First-principles data

Task: estimate the DFT (r2SCAN) result for rhombohedral Pd₄Se₃S₅ [R3].
Answer: lattice parameter a 8.575 Å, length of lattice vector c 10.43 Å, theoretical density 6.173 g/cc, mean nearest-neighbour (NN) spacing 2.276 Å, smallest first-neighbour distance of sulfur 2.018 Å and maximum first-shell S–neighbour separation r_max 2.525 Å

Q: What does PBE+U give for monoclinic Fe₂Ga₂SiO₈ [C2/m]?
A: The lattice parameter a is 12.60 Å, the lattice parameter b is 2.997 Å, the length of lattice vector c is 9.487 Å and the β (conventional cell) is 126.0 degrees.

Q: What does DFT-PBEsol give for sphalerite ZnTe?
A: The lattice parameter a is 6.064 Å, the theoretical density is 5.747 g/cc and the mean nearest-neighbour (NN) spacing is 2.626 Å.
Measurements on it find a = 6.101 Å (powder, X-ray diffraction) and a density of 5.641 g/cm³ (sphalerite type, 298 K, X-ray diffraction).

Q: What does DFT-PBEsol give for tetragonal TaAg₂ [I4/mmm] (at 9 GPa)?
A: The lattice parameter a is 2.773 Å, the length of lattice vector c is 12.43 Å, the theoretical density is 13.79 g/cc and the mean nearest-neighbour (NN) spacing is 2.773 Å.

Task: estimate the DFT-PBEsol result for monoclinic YNbO₄ [P2₁/c] (-1.5% biaxial strain in the (100) plane).
Answer: lattice parameter a 5.874 Å, lattice parameter b 4.881 Å, length of lattice vector c 5.677 Å, theoretical density 5.344 g/cc, mean nearest-neighbour (NN) spacing 1.999 Å and smallest first-neighbour distance of niobium 1.938 Å
As measured, unstrained YNbO4 (C2/c) has a density of 5.52 g/cm³.

Task: estimate the DFT-PBE result for TaW3 [Ama2].
Answer: lattice parameter a 5.127 Å, lattice parameter b 7.257 Å, length of lattice vector c 7.260 Å, theoretical density 18.01 g/cc, mean nearest-neighbour (NN) spacing 2.636 Å and smallest first-neighbour distance of tungsten 2.563 Å

Q: What does DFT (r2SCAN) give for monoclinic In₄Ga₂P₃As₃ [Cm]?
A: The lattice parameter a is 18.05 Å, the lattice parameter b is 4.135 Å, the length of lattice vector c is 8.297 Å, the theoretical density is 5.051 g/cc, the mean nearest-neighbour (NN) spacing is 2.477 Å and the β (conventional cell) is 103.3 degrees.

Task: estimate the DFT-PBEsol result for RuCuAl [Fmmm] (+0.8% uniaxial strain along [001]).
Answer: lattice parameter a 4.627 Å, lattice parameter b 7.625 Å, length of lattice vector c 9.033 Å, theoretical density 7.987 g/cc, mean nearest-neighbour (NN) spacing 2.365 Å and smallest first-neighbour distance of ruthenium 2.344 Å

Task: estimate the DFT (r2SCAN) result for In3AlB2N6 [Cm].
Answer: lattice parameter a 12.05 Å, lattice parameter b 3.164 Å, length of lattice vector c 7.237 Å, theoretical density 5.923 g/cc, mean nearest-neighbour (NN) spacing 1.740 Å and β (conventional cell) 104.3 degrees

Task: estimate the DFT-PBEsol result for trigonal CoNiSe₂ [P3̄m1] (+2% biaxial strain in the (0001) plane).
Answer: lattice parameter a 3.685 Å, length of lattice vector c 4.995 Å, theoretical density 7.790 g/cc, mean nearest-neighbour (NN) spacing 2.451 Å, smallest first-neighbour distance of cobalt 2.435 Å and maximum first-shell Co–neighbour separation r_max 2.498 Å

Task: estimate the DFT-PBEsol result for orthorhombic CoFe [Cmmm] (+1.5% uniaxial strain along [001]).
Answer: lattice parameter a 2.762 Å, lattice parameter b 4.001 Å, length of lattice vector c 4.016 Å, theoretical density 8.588 g/cc, mean nearest-neighbour (NN) spacing 2.431 Å and smallest first-neighbour distance of iron 2.431 Å
In experiments on unstrained CoFe (phase not stated), the density is 8.3 g/cm³ (Permendur, nominal 50% Co).

Q: What does DFT-PBE give for tetragonal Cr₂CoB [I4̄]?
A: The lattice parameter a is 8.520 Å and the length of lattice vector c is 4.262 Å.